Task: estimate the vdW-DF-cx result for the (010) facet of monoclinic Co6 Fe1 Ga3 (space group No. 11) (6.0 Å film).
Answer: magnetization M 0.99 μ_B/atom

Task: estimate the PBEsol result for Ga8Al4As2BiSb9 (space group Pm) (close pair).
Answer: energy of the pair relative to the two isolated defects -0.005 eV

Task: estimate the r2SCAN result for the (10-10) surface of YAuIn (space group P-62m) (19.8 Å film).
Answer: mean nearest-neighbour (NN) spacing 2.903 angstrom, height difference between the highest and lowest nuclei in the film 18.32 angstrom and shortest nearest-neighbor distance 2.818 angstrom

Task: estimate the HSE06 result for Be substituting for Si in TaSi2 (space group P3212) (1 in 18).
Answer: average DOS within approximately ±0.4 eV of the Fermi level 0.224 states/eV per atom

Task: estimate the r2SCAN result for vanadium at the Ti position in tetragonal Al1 N1 Ti1 (space group No. 119) (1 in 10).
Answer: average DOS within approximately ±0.4 eV of the Fermi level 0.475 states/eV per atom

Task: estimate the DSH result for the Ga_V defect in shcherbinaite (vanadium pentoxide) (1 in 8).
Answer: theoretical largest gap near EF 3.662 eV, theoretical gap between the highest occupied and lowest unoccupied levels 3.662 eV, cell spin magnetic moment 2 μB and maximum local spin moment 1.524 μB
In experiments on undoped V2O5 (orthorhombic layered (Pmmn)), the optical gap is 2.38 eV (optical reflectance).

Task: estimate the r2SCAN result for the neutral Ga_Rh defect in tetragonal Ga3 La1 Rh1 (space group No. 107) (25-atom cell, from the pure elements).
Answer: formation energy 0.37 eV

Task: estimate the vdW-DF-cx result for double perovskite Ca₂NiWO₆.
Answer: magnetization M 0.20 μ_B/atom